{"formula": "rhombohedral Cd₃Hg₂SSe₄", "sg": "R3m, rhombohedral", "xc": "Stillinger-Weber (force field)", "remark": "without LO-TO splitting", "highest optical phonon frequency at Γ [1/cm]": 357}
{"formula": "Mg2Cd2SSe2Te", "sg": "Amm2", "xc": "GGA-PBEsol", "volume per atom [A^3/atom]": 27.6}
{"formula": "orthorhombic intermetallic AlCo", "sg": "Pnma, orthorhombic", "xc": "r²SCAN", "volume per atom [A^3/atom]": 11.7}
{"formula": "L12 Ni3Ge", "sg": "Pm-3m", "xc": "RPA@r2SCAN", "enthalpy of formation [eV atom⁻¹]": -0.26, "measured": "formation enthalpy -117 kJ/mol"}
{"formula": "In2PbMo2O8", "sg": "R-3m", "xc": "r²SCAN", "hole effective mass (harmonic mean over directions) [m0]": 2.028}
{"formula": "tetragonal intermetallic Ru₄CoAl₅", "sg": "P4/mmm, tetragonal", "xc": "GGA-PBEsol", "enthalpy of formation [eV atom⁻¹]": -0.63}
{"formula": "ε-Bi₂O₃", "xc": "SevenNet-0+D3(BJ) (machine-learned potential)", "volume per atom [A^3/atom]": 17.2, "measured": "volume 17.62 Å³/atom (293 K, diffraction)"}
{"formula": "Mg2PAs3", "sg": "Cmc21", "xc": "GAM", "remark": "without LO-TO splitting", "highest optical phonon frequency at Γ [1/cm]": 386}
{"formula": "KCO2H", "sg": "Cmcm", "xc": "mBJ", "remark": "doubtful", "hole effective mass (harmonic mean over directions) [m0]": 6.438}
{"formula": "monoclinic AsCl₅", "sg": "P2₁/c, monoclinic", "case": "at the lattice parameters of SbCl₅", "xc": "optPBE-vdW", "electron effective mass [m0]": 1.15}
{"formula": "monoclinic Ga₅AlP₂Sb₄", "sg": "C2, monoclinic", "xc": "PET-MAD-S 1.6 (machine-learned potential)", "volume per atom [A^3/atom]": 25.7}
{"formula": "monoclinic TiSn₄S₈Se₂", "sg": "C2/m, monoclinic", "xc": "rev-vdW-DF2", "volume per atom [A^3/atom]": 23.0}
{"formula": "tetragonal SnPb₄SeTe₄", "sg": "I4/mmm, tetragonal", "xc": "LDA", "calculated energy gap [eV]": 0.43}
{"formula": "orthorhombic tantalum manganese boride TaMn₂B", "sg": "Cmcm, orthorhombic", "xc": "MACE-MPA-0 (machine-learned potential)", "enthalpy of formation [eV atom⁻¹]": -0.48}
{"formula": "orthorhombic barium aluminum oxide Ba₂Al₂O₅", "sg": "Immm, orthorhombic", "xc": "GGA-PBEsol", "enthalpy of formation [eV atom⁻¹]": -2.70}
{"formula": "tetragonal intermetallic CrPd₄Au₃", "sg": "I4/mmm, tetragonal", "case": "antiferromagnetic order between adjacent (110) planes", "xc": "r²SCAN", "near-Fermi-level density of states (DOS, window half-width ≈ 0.4 eV) [states/eV per atom]": 0.711, "maximum local spin moment [μB]": 3.522}
{"formula": "tetragonal strontium chromium oxide SrCrO₂", "sg": "P4/mmm, tetragonal", "xc": "PBEsol+SOC", "remark": "not the ground state", "magnetic moment [μ_B/atom]": 0.73}
{"formula": "hexagonal lutetium silver oxide LuAgO₂", "sg": "P6₃/mmc, hexagonal", "xc": "GGA-PBEsol", "volume per atom [A^3/atom]": 15.4}
{"formula": "tetragonal InCrFCl₂", "sg": "P4/mmm, tetragonal", "case": "parallel spins", "xc": "GGA-PBEsol", "unit cell dimension a [angstrom]": 5.021, "unit cell dimension c [angstrom]": 3.962, "mass density [g/cm3]": 4.268, "average nearest-neighbor distance [angstrom]": 2.436}
{"formula": "orthorhombic tantalum cobalt iridium germanide Ta₂CoIrGe₂", "sg": "Pmc2₁, orthorhombic", "case": "-1.2% biaxial strain parallel to (100)", "xc": "MACE-MPA-0 (machine-learned potential)", "E(ε) − E(0) [meV per atom]": 4.076, "mean biaxial stress (tension positive) [GPa]": -3.770}
{"formula": "orthorhombic intermetallic HfCoGa₂", "sg": "Cmcm, orthorhombic", "case": "+2% biaxial strain parallel to (100)", "xc": "HSE", "calculated energy gap [eV]": 0.00}
{"formula": "monoclinic C₆H₅NO₃", "sg": "P2₁/m, monoclinic", "case": "at 1 GPa", "xc": "HSE06+D3", "calculated energy gap [eV]": 3.79}
{"formula": "Ni3Zn3Ga2", "sg": "Pmmm", "xc": "GGA-PBEsol", "min. optical phonon freq. at Γ (imag. as negative) [1/cm]": 104.2}
{"formula": "MgPb4SSe4", "sg": "I4/m", "case": "at 6 GPa", "xc": "r²SCAN", "volume per atom [A^3/atom]": 24.9}
{"formula": "inverse perovskite Sc₃InN", "case": "+1.5% strain along the [001] axis, no transverse cell relaxation", "xc": "mBEEF", "near-Fermi-level density of states (DOS, window half-width ≈ 0.2 eV) [states/eV per atom]": 0.507, "E(ε) − E(0) [meV per atom]": 2.194, "uniaxial stress (+ tensile, − compressive) [GPa]": 3.251}
{"formula": "tetragonal titanium platinum germanide TiPtGe", "sg": "P4/nmm, tetragonal", "case": "+2.25% biaxial strain in (001), no Poisson relaxation", "xc": "LDA (VWN)", "near-Fermi-level density of states (DOS, window half-width ≈ 0.2 eV) [states/eV per atom]": 0.370}
{"formula": "tetragonal strontium lanthanum ruthenium oxide Sr₂LaRuO₆", "sg": "P4/mmm, tetragonal", "case": "at the lattice parameters of Sr₂ScRuO₆", "xc": "MVS", "near-Fermi-level density of states (DOS, window half-width ≈ 0.2 eV) [states/eV per atom]": 0.675}
{"formula": "Pt5SnP", "sg": "P4/mmm", "xc": "GGA-PBEsol", "compression modulus [GPa]": 229}
{"formula": "MgTi2O4", "sg": "Fd-3m", "xc": "BEEF-vdW", "near-Fermi-level density of states (DOS, window half-width ≈ 0.4 eV) [states/eV per atom]": 0.534, "near-EF spin polarization [%]": 57.41, "maximum local spin moment [μB]": 0.742}
{"formula": "MnCoPd2Ni8", "sg": "P-1", "case": "+2.4% biaxial strain in the (001) plane", "xc": "r²SCAN", "distance from palladium to the furthest atom in its first coordination sphere [angstrom]": 2.646, "perpendicular strain ε⊥ along the (001) normal [%]": -1.539}
{"formula": "rhombohedral cesium lutetium scandium selenide Cs₂LuScSe₄", "sg": "R3̄m, rhombohedral", "xc": "r²SCAN", "Debye temperature from elastic constants [K]": 227.6}
{"formula": "tetragonal intermetallic Rh₃CuAl₄", "sg": "P4/mmm, tetragonal", "xc": "SevenNet-0 (machine-learned potential)", "elastic constant C44 [GPa]": 44.86, "Poisson's ratio (Voigt–Reuss–Hill average)": 0.406, "polycrystalline P-wave velocity [km s⁻¹]": 5.356, "isotropic aggregate VS [km s⁻¹]": 2.126, "Debye temperature from elastic constants [K]": 301.5}